First-principles data

crystal & symmetry & case & functional & remark & result & observed \\
\hline
triclinic rubrene (C42H28) & P-1 & - & SOGGA & - & calculated smallest direct gap 1.328 eV & band gap = 2.9 eV (lower end of the quoted range of measured gaps) \\
Mo3SSe5 & Cm & +1.5% biaxial strain in the (001) plane & rev-vdW-DF2 & - & volume 20.6 Å³ per atom & - \\
MnFe5In4 & No. 123 & - & HSE12 & - & density of states within about 0.2 eV of the Fermi level 0.287 states/eV per atom; spin polarisation near the Fermi level -34.41 %; largest spin moment on one atom 3.756 μB & - \\
La2NiAlO6 & R-3 & spins alternating (10-10) planes & HSE06 & - & largest spin moment on one atom 0.912 μB & - \\
BaAu3Cu2 & No. 191 & cell parameters taken from BaPt3Cu2 & TM & - & density of states within about 0.2 eV of the Fermi level 0.381 states/eV per atom & - \\
C8H20Cu2I2N4S4 & No. 2 & (010) plane strained biaxially by +1.5% & HSE06+D3 & - & lattice constant a 7.540 Å; lattice constant b 7.982 Å; lattice constant c 9.516 Å; density 2.239 g/cm³; mean distance to the nearest neighbour 1.286 Å; shortest distance from N to its first shell of neighbours 1.008 Å & C8H20Cu2I2N4S4 (P-1): a = 7.429, b = 8.076, c = 9.614 Å (single crystal, 296 K, single-crystal X-ray diffraction, on the paper's own axes) \\
Cd2Sn2ZnSe5 & No. 160 & at a pressure of 1.5 GPa & vdW-DF2 & - & volume 26.3 Å³ per atom & - \\
AgInGa5 & No. 123 & (110) plane strained biaxially by -2.4% & HSEsol+SOC & - & volume 19.3 Å³ per atom & - \\
Co2PtAl4 & No. 166 & - & optPBE-vdW & - & energy of formation -0.65 eV per atom & - \\
VFe3 & I4/mmm & - & PBEsol & doubtful: the cell is unstable against strain in DFT & elastic constant C11 170.5 GPa; elastic constant C12 322.3 GPa; elastic constant C13 139.1 GPa; elastic constant C33 232.5 GPa; elastic constant C44 63.25 GPa & - \\
NiNb & Pm-3m & - & OFR2 & - & volume 14.1 Å³ per atom & - \\
Ge2OF2 & No. 137 & - & LDA & - & hole mass (harmonic mean over directions) 0.854 m_e & - \\
chalcopyrite AgAlSe2 & No. 122 & (001) plane strained biaxially by +0.5% & PBEsol & - & volume 24.1 Å³ per atom & unstrained AgAlSe2 (I-42d): volume = 23.83 Å³/atom (diffraction) \\
La6SnPb2 & Amm2 & - & SevenNet-l3i5 (machine-learned potential) & doubtful & energy of formation -0.57 eV per atom & - \\
BaNb5O8 & P4/m & -0.75% biaxial strain in the (001) plane & PBEsol+DMFT & - & calculated band gap 0.00 eV & - \\
Ruddlesden–Popper Sr3Ti2O7 & - & (100) plane strained biaxially by -0.75% & r2SCAN & - & calculated smallest direct gap 2.646 eV & - \\
WVSiGe3 & No. 5 & - & PET-OMat-S (machine-learned potential) & - & lowest optical phonon at the zone centre (negative if imaginary) 107.0 cm⁻¹ & - \\
Ti2CuAl & No. 11 & uniaxial strain ε = +2.4% along [100] & r2SCAN & - & longest distance from Cu to its first shell of neighbours 3.135 Å; mean transverse strain -0.735 % & - \\
Ag6Si2O7 & No. 13 & uniaxial strain ε = +1.5% along [010] & r2SCAN0 & - & onset of strong absorption (10 per μm) 3.701 eV; reflectance at 589 nm 12.60 %; refractive index at 589 nm 2.100; extinction coefficient at 589 nm 0.000; refractive index at 193 nm 2.110; extinction coefficient at 193 nm 0.695 & - \\
Zr2Pt2GaBi & No. 122 & (110) plane strained biaxially by -1% & PBEsol & - & mean electron mass 0.82 electron masses & - \\
Ag2CuIn3 & No. 156 & - & PBEsol & - & volume 19.4 Å³ per atom & - \\
Ta8Nb2Pd & No. 12 & under uniaxial strain of +1.6% in the [010] direction, other dimensions fixed & PBEsol & - & density of states within about 0.4 eV of the Fermi level 0.971 states/eV per atom; energy relative to the unstrained cell 3.574 meV/atom; uniaxial stress, positive in tension 4.485 GPa & - \\
wurtzite-stannite MgCu2SiS4 & - & (100) plane strained biaxially by -0.75% & r2SCAN & - & hole mass (harmonic mean over directions) 0.901 m_e; energy relative to the unstrained cell 0.949 meV/atom; mean in-plane stress, positive in tension -0.834 GPa & - \\
CoNiAl2 & No. 123 & - & HSE12 & - & lowest optical phonon at the zone centre (negative if imaginary) 178.5 cm⁻¹ & - \\
ST12 Ge & - & (001) plane strained biaxially by -0.5% & HSE06 & - & lattice constant a 5.906 Å; lattice constant c 7.077 Å; density 5.862 g/cm³; mean distance to the nearest neighbour 2.473 Å; shortest distance from Ge to its first shell of neighbours 2.473 Å; longest distance from Ge to its first shell of neighbours 2.506 Å & Ge (γ, tP12, P43212): density = 5880 kg/m³ (metastable, decompressed from high pressure); unstrained Ge (γ, tP12, P41212): a = 5.93, c = 6.98 Å (metastable, decompressed from β-Ge) \\
AcOH & No. 166 & - & r2SCAN & - & shear modulus (Hill average) 42.07 GPa; Young's modulus (Hill average) 107.2 GPa; elastic constant C11 153.8 GPa; elastic constant C12 63.16 GPa; elastic constant C13 41.63 GPa & - \\
Zn2MoO4 & C2/c & -1.2% uniaxial strain along [010] & PBEsol & - & hole mass (harmonic mean over directions) 0.307 m_e; energy relative to the unstrained cell 0.514 meV/atom; uniaxial stress, positive in tension -0.889 GPa & - \\
Rb3AuGe4 & No. 59 & - & r2SCAN & - & mean electron mass 0.58 electron masses & - \\
ZnO & No. 156 & uniaxial strain ε = +2.4% along [11-20] & HSE06 & - & reflectance at 589 nm 11.94 %; refractive index at 589 nm 2.056; extinction coefficient at 589 nm 0.000; refractive index at 193 nm 1.892; extinction coefficient at 193 nm 0.338 & unstrained ZnO (wurtzite, P63mc): refractive index = 2 (300 K) \\
CaAg2TiSSe3 & No. 1 & - & PBEsol & - & energy of formation -0.87 eV per atom & - \\
Ti3Pd2PtIn3 & P-62m & +1.2% uniaxial strain along [0001] & HSE06 & - & volume 17.6 Å³ per atom & - \\
Ba2ScS4 & No. 139 & - & TM & - & volume 27.1 Å³ per atom & - \\